Computed values

| Formula | Space group | Theory | Result | experimental value |
|---|---|---|---|---|
| double perovskite Sr₂CeIrO₆ | - | r²SCAN | stiffness matrix element C46 2.3 GPa | - |
| rhombohedral K₂Ba(CO₃)₂ | R3̄m | r²SCAN | hole effective mass in the ab plane 2.2 m_e; effective hole mass along the crystallographic c axis 28 m_e | - |
| trigonal Ra₃Rh₂H₁₂ | P3̄m1 | r²SCAN | minimum rhodium–hydrogen bond distance d_min 1.64 angstrom; minimum radium–hydrogen bond distance d_min 2.83 angstrom | - |
| monoclinic CoIr₆B₃ | P2₁/m | r²SCAN | V/N 12.0 A^3/atom | - |
| trigonal Mg₂ZnCl₆ | P3̄1m | r²SCAN+rVV10 | V/N 21.7 A^3/atom | - |
| TiNb2Zn6 | P6/mmm | r²SCAN | occupation n_3d per Ti atom 3.2; occupied Ti 3d band center relative to the Fermi level -1.33 eV; occupation n_4d per Nb atom 4.9; occupied Nb 4d band center relative to the Fermi level -1.93 eV; occupation n_3d per Zn atom 9.9; occupied Zn 3d band center relative to the Fermi level -7.32 eV | - |
| monoclinic SrEu₂Al₂Ge₄ | C2/m | r²SCAN | magnetic moment on the europium atom 6.82 μB | - |
| InRhCl6 | C2 | r²SCAN+rVV10 | effective mass mn* for electrons 6° away from [101] 1.3 m_e; effective electron mass in the b direction 4.9 m_e; effective mass mn* for electrons 5° away from [101̄] 17 m_e | - |
| La3FeSiS7 | P63 | r²SCAN | density of states effective mass for electrons 1.4 m_e; effective density of states in the conduction band at room temperature 4.2e+19 per cm³; energy distance to the next-lowest conduction band with the same spin orientation 0.48 eV; hole effective mass mp* 6.8 m_e; density of states effective mass of holes 10 m_e; hole effective density of states (Nv) at room temperature 8.4e+20 per cm³ | - |
| hexagonal Y₈Pt | P6̄2m | r²SCAN | Fermi-level density of states 0.95 per eV per atom | - |
| Na2PbV2O7 | R32 | HSE06 | computed E_gap 4.21 eV | - |
| orthorhombic Rb₅GdO₄ | Pmmn | r²SCAN+rVV10 | mean Bader atomic volume of rubidium 27.5 Å³; mean Bader atomic volume of gadolinium 19.4 Å³; mean Bader atomic volume of oxygen 21.4 Å³ | - |
| tetragonal EuBi₂ | I4₁/amd | r²SCAN+rVV10 | net spin moment 0.00 μB per atom | - |
| tetragonal LaRu₄B₄ | P4₂/n | r²SCAN | V/N 12.7 A^3/atom | volume 12.68 Å³/atom (diffraction) |
| Ca2CuAu3Sn4 | P-4m2 | r²SCAN | Fermi-level density of states g(EF) in the presence of SOC 0.36 per eV per atom | - |
| monoclinic AgBiSn₂S₄ | P2/m | r²SCAN | stiffness matrix element C44 32.7 GPa; stiffness matrix element C55 31.3 GPa; stiffness matrix element C66 27.5 GPa; stiffness matrix element C15 -14.9 GPa; stiffness matrix element C25 8.5 GPa; stiffness matrix element C35 -5.6 GPa | - |
| ThSi2 | P6/mmm | r²SCAN | ⟨q_Bader⟩(Th) 1.66 e; ⟨q_Bader⟩(Si) -0.83 e | - |
| orthorhombic NaBa₃Eu₃Si₆O₂₀ | Ama2 | HSE06 | computed E_gap 3.50 eV | - |
| MnP-type MoAs | Pnma | r²SCAN | interband ε2 averaged over 800–2500 nm 36 | - |
| monoclinic PdAu₈Al₂ | C2/m | r²SCAN | optical dielectric constant (real part, 633 nm) -12; absorptive part ε2 of the complex permittivity for 633 nm light 12 | - |
| tetragonal MnFeZn₄ | P4/mmm | r²SCAN | V/N 13.6 A^3/atom | - |
| hexagonal Sc₃GaO | P6₃/mmc | r²SCAN | computed E_gap 0.00 eV | - |
| tetragonal SrIn₄Ga₃ | P4/mmm | r²SCAN | absorption cross section per particle volume (C_abs/V) for a small sphere immersed in water, 400 to 700 nm 9.4 μm²/μm³; absorption cross section per particle volume (C_abs/V) for a small sphere immersed in water, 700 to 1350 nm 3.8 μm²/μm³ | - |
| Pt6ZnAl | P4/mmm | r²SCAN | plasma frequency ωp 5.65 eV; root mean square (RMS) electron velocity on the Fermi surface 4.91 ×10⁵ m/s; ρλ 8.32 ×10⁻¹⁶ Ω m²; lowest Drude plasma frequency 5.52 eV; maximum plasma frequency 5.72 eV; best-axis ρλ 8.05 ×10⁻¹⁶ Ω m² | - |
| LaMoO4 | C2/c | r²SCAN+U | occupation n_2p per O atom 4.8; centre of gravity of the occupied O 2p states with respect to the top of the valence band -3.85 eV | - |
| In2GeF6 | P-3m1 | r²SCAN | mean Bader atomic volume of indium 26.1 Å³; mean Bader atomic volume of germanium 5.5 Å³; mean Bader atomic volume of fluorine 14.2 Å³ | - |
| cubic Na₄Ag₃BaF₁₂ | Im3̄ | r²SCAN | V/N 14.0 A^3/atom | - |
| HoFeO₃ perovskite | - | r²SCAN | Neel point ignoring 4f magnetism 612 K; molecular-field ordering temperature without the contribution of the 4f moments 832 K; θCW without 4f moments -778 K; energy width of the spin-wave spectrum 96 meV; fastest spin-wave speed 33 km s⁻¹ | - |
| AlBr2Cl | Amm2 | r²SCAN+rVV10 | electron band mass 0.65 m_e | - |
| triclinic C₁₀H₁₈N₄O₆ | P1̄ | r²SCAN+rVV10 | minimum hydrogen–nitrogen bond distance d_min 1.01 angstrom; minimum hydrogen–oxygen bond distance d_min 1.03 angstrom; minimum carbon–hydrogen bond distance d_min 1.09 angstrom; minimum carbon–oxygen bond distance d_min 1.23 angstrom | - |
| orthorhombic C₉H₁₁ClCu₂O₁₀ | Cmcm | r²SCAN+rVV10 | energy above hull (E_hull) 138 meV per atom; cohesive energy (E_coh) 4.75 eV atom⁻¹; ρ_calc 1.97 g/cm³ | - |
| trigonal InGaTeO₆ | P3̄1c | r²SCAN | bulk-to-shear modulus ratio 2.10; longitudinal acoustic velocity 6.60 km s⁻¹; S-wave velocity VS 3.56 km s⁻¹; vm 3.98 km s⁻¹; T_Debye 526 K; κph,min 1.5 W/mK | - |